Computed values

compound, space group, case, method, result, observed
ordered Cd0.25Mg0.75Se0.5S0.5, "Cm, #8", 1/1 superlattice, WC, formation energy -1.17 eV/atom, -
ordered Si0.375Ge0.375Sn0.25, "Pc, #7", 2/2 superlattice, DFT-r2SCAN, calculated band gap 0.00 eV, -
PdPt, "P4/mmm, #123", 3/3 superlattice, DFT-PBEsol, V/N 14.8 Å³ per atom, -
ZnMnSeS, P3m1, 4 + 4 superlattice, DFT-PBE, V/N 23.0 Å³ per atom, -
LiBiTiSnO6, "R3, #146", 1/1 superlattice, MACE-MPA-0 (machine-learned potential), stiffness matrix element C44 47.32 GPa; highest Gamma-point phonon wavenumber of the calculated cell 680.5 1/cm; ν_VRH 0.296; polycrystalline longitudinal sound velocity 5.278 km/s; transverse acoustic velocity v_T in polycrystalline form 2.839 km/s; θ_D from elastic constants 408.0 K, -
anatase hafnium(IV) oxide, -, -, DFT-PBE, V/N 14.2 Å³ per atom, HfO2 (P21/c): volume 11.53 Å³/atom (diffraction)
LiAgTa2O6, "R-3, #148", 2/2 superlattice, MACE-MPA-0 (machine-learned potential), VRH shear modulus G 81.75 GPa; isotropic Young's modulus in the Voigt–Reuss–Hill (VRH) scheme 206.7 GPa; ν_VRH 0.264; polycrystalline longitudinal sound velocity 5.626 km/s; transverse acoustic velocity v_T in polycrystalline form 3.185 km/s; θ_D from elastic constants 463.2 K, -
ordered In0.5Ga0.5P0.5As0.5, "P-4m2, #115", 2/2 superlattice, r²SCAN+rVV10, orientationally averaged effective hole mass (harmonic average) 0.143 m₀, -